Computed values

## Cd2Zn4Se3Te3 (P3m1)
vdW-DF-cx results
calculated largest energy gap near the Fermi level: 0.693 eV
calculated energy gap between occupied and unoccupied states: 0.693 eV

## BaSrMgWO6 (F-43m)
PBE results
calculated largest energy gap near the Fermi level: 2.827 eV
calculated energy gap between occupied and unoccupied states: 2.827 eV

## ordered Ge0.5Si2.5N4 (Pm)
PBE+D3(BJ) results
calculated largest energy gap near the Fermi level: 4.122 eV
calculated energy gap between occupied and unoccupied states: 4.122 eV

## In2Al2P3As (R3m), substitutional tin impurity at the aluminum site (next to 3 As and 1 P), sublattice concentration 1/8
LDA results
calculated largest energy gap near the Fermi level: 0.583 eV
calculated energy gap between occupied and unoccupied states: 0.000 eV

## KLi4NbO5 (P-1), substitutional tungsten impurity at the niobium site, sublattice concentration 1/4
RPBE results
calculated largest energy gap near the Fermi level: 3.515 eV
calculated energy gap between occupied and unoccupied states: 0.161 eV

## Al6P2NAs3 (P31m), substitutional erbium impurity at the aluminum site (site 1 of 3), sublattice concentration 1/18
HSE06+D3(BJ) results
remark: doubtful
calculated largest energy gap near the Fermi level: 1.277 eV

## 2H-SiC (P63mc), substitutional aluminum impurity at the silicon site, sublattice concentration 1/18
PBE results
calculated largest energy gap near the Fermi level: 2.254 eV
calculated energy gap between occupied and unoccupied states: 0.000 eV
expt.: undoped SiC (2H, P63mc): band gap 3.3 eV (indirect)

## InAlB4N6 (Cm), neutral B vacancy (site 4 of 4), 36-atom cell
PBEsol results
calculated largest energy gap near the Fermi level: 2.625 eV
calculated energy gap between occupied and unoccupied states: 0.000 eV

## ScBiSb2Se6, substitutional manganese impurity at the scandium site in a sheet, sublattice concentration 1/4
HSE06 results
calculated largest energy gap near the Fermi level: 0.818 eV
total spin magnetic moment of the cell: 4 μB
maximum spin magnetic moment on a single atom: 4.185 μB

## OsSi (R3), substitutional iridium impurity at the osmium site (site 2 of 2), doped with 12.5% iridium and biaxially strained by +1% in the (111) plane
PBEsol results
remark: doubtful: the moment doesn't fit the electron count, so bands are partly filled on this k-mesh
calculated largest energy gap near the Fermi level: 0.375 eV
calculated energy gap between occupied and unoccupied states: 0.000 eV
expt.: undoped OsSi (P213): band gap 0.34 eV (direct)

## ZrO2 (P42/nmc), F substituting for O, 1 in 16
LDA results
calculated largest energy gap near the Fermi level: 3.921 eV
calculated energy gap between occupied and unoccupied states: 0.000 eV
expt.: undoped ZrO2 (tetragonal, P42/nmc): band gap 5.8 eV

## H4FeO2Cl2 (C2/m)
HSE06 results
remark: doubtful
calculated largest energy gap near the Fermi level: 3.461 eV

## Ga3P2Sb (I-4m2), neutral Sb-on-P antisite, 30-atom cell
LDA results
calculated largest energy gap near the Fermi level: 0.485 eV
calculated energy gap between occupied and unoccupied states: 0.485 eV
expt.: Ga3P2Sb (alloy, F-43m): band gap 1.7 eV (film, spectroscopic ellipsometry)

## MgZn2O3 (I-4m2), neutral oxygen vacancy defect (next to 4 Zn), supercell size: 30 atoms
PBEsol results
calculated largest energy gap near the Fermi level: 2.269 eV
calculated energy gap between occupied and unoccupied states: 2.269 eV
expt.: MgZn2O3 (alloy, P63mc): band gap 3.99 eV (film, optical transmission)

## Ge3N4 (P31c), C substituting for N (site 3 of 4), 1 in 16
PBE results
calculated largest energy gap near the Fermi level: 0.834 eV
calculated energy gap between occupied and unoccupied states: 0.000 eV

## CsGdCdTe3 (Cmcm), substitutional antimony impurity at the tellurium site (3-fold site), sublattice concentration 1/18
r2SCAN results
calculated largest energy gap near the Fermi level: 1.218 eV
calculated energy gap between occupied and unoccupied states: 0.000 eV

## GeSiS2Se2 (C2), neutral germanium-on-silicon antisite, supercell size: 30 atoms
HSE06@PBE results
calculated largest energy gap near the Fermi level: 2.459 eV
calculated energy gap between occupied and unoccupied states: 2.459 eV

## Sc2S3 (Fddd)
PBE results
calculated largest energy gap near the Fermi level: 0.886 eV
calculated energy gap between occupied and unoccupied states: 0.886 eV
expt.: band gap 2.78 eV

## ScYN2 (P4/mmm), neutral scandium self-interstitial, supercell size: 32 atoms
PBEsol results
calculated largest energy gap near the Fermi level: 0.451 eV
calculated energy gap between occupied and unoccupied states: 0.000 eV

## Cd2ZnTe3 (P3m1), substitutional magnesium impurity at the zinc site, sublattice concentration 1/4
PBE results
calculated largest energy gap near the Fermi level: 0.712 eV
calculated energy gap between occupied and unoccupied states: 0.712 eV

## CdGeO3 ilmenite, substitutional antimony impurity at the cadmium site, doped with 25% antimony
HSE06 results
calculated largest energy gap near the Fermi level: 2.402 eV
calculated energy gap between occupied and unoccupied states: 0.000 eV
total spin magnetic moment of the cell: 0.924 μB
maximum spin magnetic moment on a single atom: 0.152 μB

## HfZrTi2O8 (I-4), neutral titanium vacancy defect (site 2 of 2), supercell size: 24 atoms
r2SCANh results
calculated largest energy gap near the Fermi level: 2.080 eV
calculated energy gap between occupied and unoccupied states: 1.722 eV
total spin magnetic moment of the cell: 4 μB
maximum spin magnetic moment on a single atom: 0.750 μB

## ordered Mg0.5Zn0.5O (P3m1)
HSE06@PBE results
calculated largest energy gap near the Fermi level: 3.317 eV
calculated energy gap between occupied and unoccupied states: 3.317 eV
expt.: Mg0.5Zn0.5O (alloy): band gap 4.5 eV (film)

## InGa5P6 (Cm)
HSE06+D3(BJ) results
calculated largest energy gap near the Fermi level: 2.219 eV
calculated energy gap between occupied and unoccupied states: 2.219 eV

## SrInAs (P3m1), Na substituting for Sr, 11.1% Na
mBJ results
calculated largest energy gap near the Fermi level: 0.608 eV
calculated energy gap between occupied and unoccupied states: 0.000 eV

## ordered AlP0.75Sb0.25 (Cm), neutral aluminum vacancy defect (site 4 of 4), supercell size: 32 atoms
LAK results
calculated largest energy gap near the Fermi level: 1.371 eV
calculated energy gap between occupied and unoccupied states: 0.000 eV

## ScLuAl2O6 (P-3m1), substitutional chlorine impurity at the oxygen site (site 1 of 3), sublattice concentration 1/18
PBE results
calculated largest energy gap near the Fermi level: 3.571 eV
calculated energy gap between occupied and unoccupied states: 0.000 eV

## Ba3TiMoO8 (R3m), neutral barium vacancy defect (10-fold site), supercell size: 26 atoms
revPBE results
calculated largest energy gap near the Fermi level: 2.801 eV
calculated energy gap between occupied and unoccupied states: 0.000 eV

## CsSbP2O8 (P-3)
PBEsol+D3 results
calculated largest energy gap near the Fermi level: 3.282 eV
calculated energy gap between occupied and unoccupied states: 3.282 eV

## ordered In0.25Ga0.75N (P3m1), neutral gallium vacancy defect (site 2 of 3), supercell size: 32 atoms
HSE06 results
calculated largest energy gap near the Fermi level: 1.345 eV
calculated energy gap between occupied and unoccupied states: 0.000 eV
total spin magnetic moment of the cell: 2.999 μB
maximum spin magnetic moment on a single atom: 0.529 μB
expt.: In0.25Ga0.75N (alloy, wurtzite, P63mc): band gap 2.71 eV (film, spectroscopic ellipsometry)

## ordered CdS0.25Se0.75 (Cm)
HSE03 results
calculated largest energy gap near the Fermi level: 1.523 eV
calculated energy gap between occupied and unoccupied states: 1.523 eV

## ZnAl6SiN8 (Pm), neutral Al vacancy (site 1 of 4), 32-atom cell
HSE03 results
calculated largest energy gap near the Fermi level: 2.485 eV
calculated energy gap between occupied and unoccupied states: 0.911 eV
total spin magnetic moment of the cell: 3 μB
maximum spin magnetic moment on a single atom: 0.582 μB